Calculated properties

WNa3O4Cl [P4/nmm], phosphorus at the oxygen position, substituted fraction x = 1/16
functional: WC
total spin magnetic moment of the cell: 1 Bohr magnetons
highest spin magnetic moment among all atomic sites: 0.742 Bohr magnetons

intermetallic CrRhNi6 [P-6m2], gold at the nickel position (site 1 of 2), substituted fraction x = 1/18
functional: PBEsol
lattice parameter a: 5.022 Å
lattice constant c: 4.117 Å
average distance from the impurity site to the 12 nearest atoms: 2.584 Å
volumetric strain based on volume per atom: 2.903 %

LiNbO3-type ReLiO3
functional: r²SCAN
DOS near E_F (about ±0.2 eV): 0.459 states/eV per atom

intermetallic CaPd4Sn2 [I4/mcm], copper at the palladium position, substituted fraction x = 1/16
functional: HSE06
DOS near E_F (about ±0.4 eV): 0.314 states/eV per atom

cobalt chromium selenide CoCr2Se4 [C2/m]
functional: r²SCAN
total magnetic moment per atom: 1.02 μB/atom

GaAlSeSTe [Cc]
functional: PBEsol
589 nm reflectivity: 27.98 %
refractive index n (λ = 589 nm): 3.242
k at 589 nm: 0.115
refractive index n (λ = 193 nm): 1.859
k at 193 nm: 2.104

In3Al5Hg2Sb8Te2 [Pm]
functional: r²SCAN
ΔE_f: -0.24 eV/atom

Fe6CoPt2Ni [P4mm], Cu substituting for Fe (next to 4 Fe and 8 Pt), 8.33% Cu
functional: PBEsol
DOS near E_F (about ±0.4 eV): 0.895 states/eV per atom
spin polarization near E_F: -37.15 %
total spin magnetic moment of the cell: 35.7 Bohr magnetons
highest spin magnetic moment among all atomic sites: 3.155 Bohr magnetons

double perovskite NbCrSr2O6
functional: rSCAN
remark: not the ground state
calculated electronic band gap: 1.54 eV
measured: band gap 2.36 eV (diffuse reflectance)

RuB, (11-20) film, about 7 Å thick, with Os for the outermost Ru
functional: MS1
work function φ: 4.83 eV

chromium indium selenide Cr2InSe4 [I41/amd], cadmium at the indium position, substituted fraction x = 1/4
functional: PBEsol+DMFT
largest paramagnetic-state d-shell local moment at long times: 3.447 Bohr magnetons
max. d-shell μ_inst: 3.639 Bohr magnetons

intermetallic Pd2AuCu2 [Cmcm]
functional: SevenNet-0 (machine-learned potential)
Voigt–Reuss–Hill shear modulus: 25.92 GPa
E_Hill: 73.52 GPa
Γ-point frequency of the computational cell's topmost phonon branch: 190.3 1/cm
Hill-averaged Poisson ratio: 0.418
longitudinal wave speed c_L in a polycrystal: 3.887 km s⁻¹
transverse wave speed c_T in a polycrystalline solid: 1.458 km s⁻¹